Calculated properties

* rhombohedral CaGeF₆ [R3̄, rhombohedral]: r2SCAN meta-GGA pressure derivative of the band gap -4.4 meV/GPa, theoretical dE_g/d ln V 0.04 eV, theoretical dE_g^dir/d ln V -1.26 eV, bulk modulus 8.8 GPa
* monoclinic CrTa₂O₅N [P2₁, monoclinic]: r²SCAN+U pressure derivative of the band gap 5.1 meV/GPa, theoretical dE_g/d ln V -1.15 eV, theoretical dE_g^dir/d ln V -1.62 eV, volume dependence of the magnetic moment, ∂ln m/∂ln V 0.23, bulk modulus 225 GPa
* monoclinic SrCa₄O₅ [C2/m, monoclinic]: r2SCAN meta-GGA pressure derivative of the band gap -3.9 meV/GPa, theoretical dE_g/d ln V 0.43 eV, theoretical dE_g^dir/d ln V 0.80 eV, bulk modulus 110 GPa
* GdScO3 [Pnma]: r2SCAN meta-GGA pressure derivative of the band gap 13.7 meV/GPa, theoretical dE_g/d ln V -2.40 eV, theoretical dE_g^dir/d ln V -2.40 eV, volume dependence of the magnetic moment, ∂ln m/∂ln V 0.02, bulk modulus 176 GPa
* triclinic NaLi₂BP₂O₈ [P1̄, triclinic]: r2SCAN meta-GGA pressure derivative of the band gap 81.7 meV/GPa, theoretical dE_g/d ln V -5.28 eV, theoretical dE_g^dir/d ln V -5.28 eV, bulk modulus 64.6 GPa
* monoclinic BiCoF₅ [C2/c, monoclinic]: r²SCAN+U pressure derivative of the band gap -12.3 meV/GPa, theoretical dE_g/d ln V 1.09 eV, theoretical dE_g^dir/d ln V 1.67 eV, volume dependence of the magnetic moment, ∂ln m/∂ln V 0.03, bulk modulus 88.6 GPa
* trigonal NiSnTeO₆ [P3̄1c, trigonal]: r²SCAN+U pressure derivative of the band gap 36.3 meV/GPa, theoretical dE_g/d ln V -7.10 eV, theoretical dE_g^dir/d ln V -7.10 eV, volume dependence of the magnetic moment, ∂ln m/∂ln V -0.03, bulk modulus 196 GPa
* triclinic C₁₆H₁₄IN₃O₂ [P1, triclinic]: r²SCAN+rVV10 pressure derivative of the band gap -142 meV/GPa, theoretical dE_g/d ln V 1.71 eV, theoretical dE_g^dir/d ln V 1.89 eV, bulk modulus 12.0 GPa
* monoclinic ZnMn₃(P₂O₇)₂ [P2₁/c, monoclinic]: r²SCAN+U pressure derivative of the band gap -4.8 meV/GPa, theoretical dE_g/d ln V 0.39 eV, theoretical dE_g^dir/d ln V 0.51 eV, volume dependence of the magnetic moment, ∂ln m/∂ln V 0.04, bulk modulus 81.6 GPa
* tetragonal Ca₂AlTaO₆ [I4/m, tetragonal]: r2SCAN meta-GGA pressure derivative of the band gap 14.7 meV/GPa, theoretical dE_g/d ln V -2.78 eV, theoretical dE_g^dir/d ln V -2.99 eV, bulk modulus 189 GPa
* monoclinic KBe₄(BO₃)₃ [P2/c, monoclinic]: r2SCAN meta-GGA pressure derivative of the band gap 64.1 meV/GPa, theoretical dE_g/d ln V -6.84 eV, theoretical dE_g^dir/d ln V -6.82 eV, bulk modulus 107 GPa
* monoclinic Ca₃In₂N₄ [C2/c, monoclinic]: r2SCAN meta-GGA pressure derivative of the band gap 36.4 meV/GPa, theoretical dE_g/d ln V -3.53 eV, theoretical dE_g^dir/d ln V -3.53 eV, bulk modulus 97.0 GPa
* rhombohedral Ga₂O₃ [R3̄, rhombohedral]: r2SCAN meta-GGA pressure derivative of the band gap 49.9 meV/GPa, theoretical dE_g/d ln V -9.25 eV, theoretical dE_g^dir/d ln V -9.41 eV, bulk modulus 185 GPa [measured: Ga2O3 (C2/m): bulk modulus = 182.6 GPa (single crystal, resonant ultrasound spectroscopy)]
* triclinic Y₃CuO₆ [P1̄, triclinic]: r2SCAN meta-GGA pressure derivative of the band gap 17.3 meV/GPa, theoretical dE_g/d ln V -2.54 eV, bulk modulus 147 GPa
* monoclinic Cs₄P₂Se₉ [C2/c, monoclinic]: r²SCAN+rVV10 pressure derivative of the band gap -31.1 meV/GPa, theoretical dE_g/d ln V 0.45 eV, theoretical dE_g^dir/d ln V 0.45 eV, bulk modulus 14.5 GPa
* orthorhombic Na₄(AsO₄)(OH) [Pnma, orthorhombic]: r2SCAN meta-GGA pressure derivative of the band gap 53.5 meV/GPa, theoretical dE_g/d ln V -2.72 eV, theoretical dE_g^dir/d ln V -2.81 eV, bulk modulus 50.8 GPa
* monoclinic Nb₂O₂F₃ [C2/c, monoclinic]: r2SCAN meta-GGA pressure derivative of the band gap 1.0 meV/GPa, theoretical dE_g/d ln V -0.10 eV, theoretical dE_g^dir/d ln V -0.14 eV, volume dependence of the magnetic moment, ∂ln m/∂ln V 0.01, bulk modulus 103 GPa
* tetragonal Ag₂Cu₂TiS₄ [I4̄2m, tetragonal]: r2SCAN meta-GGA pressure derivative of the band gap 2.4 meV/GPa, theoretical dE_g/d ln V -0.16 eV, theoretical dE_g^dir/d ln V -0.96 eV, bulk modulus 64.4 GPa
* Ag2TeSeS2 [Cc]: r2SCAN meta-GGA pressure derivative of the band gap -197 meV/GPa, theoretical dE_g/d ln V 4.80 eV, theoretical dE_g^dir/d ln V 4.80 eV, bulk modulus 24.4 GPa
* monoclinic Cu₂HgSiTe₂Se₂ [C2, monoclinic]: r²SCAN+rVV10 pressure derivative of the band gap 43.3 meV/GPa, theoretical dE_g/d ln V -2.71 eV, theoretical dE_g^dir/d ln V -2.71 eV, bulk modulus 62.5 GPa
* 2H-CuScO₂: r2SCAN meta-GGA pressure derivative of the band gap -1.5 meV/GPa, theoretical dE_g/d ln V 0.21 eV, theoretical dE_g^dir/d ln V 0.41 eV, bulk modulus 143 GPa
* triclinic SrGa₂(P₂O₇)₂ [P1̄, triclinic]: r2SCAN meta-GGA pressure derivative of the band gap 81.5 meV/GPa, theoretical dE_g/d ln V -6.70 eV, theoretical dE_g^dir/d ln V -7.86 eV, bulk modulus 82.3 GPa
* trigonal Mg₅Te₄S [P3m1, trigonal]: r²SCAN+rVV10 pressure derivative of the band gap -9.9 meV/GPa, theoretical dE_g/d ln V 0.41 eV, theoretical dE_g^dir/d ln V 0.41 eV, bulk modulus 40.9 GPa
* triclinic AgVP₂Se₆ [P1, triclinic]: r²SCAN+rVV10 pressure derivative of the band gap -59.2 meV/GPa, theoretical dE_g/d ln V 1.52 eV, theoretical dE_g^dir/d ln V 0.53 eV, volume dependence of the magnetic moment, ∂ln m/∂ln V 0.10, bulk modulus 25.6 GPa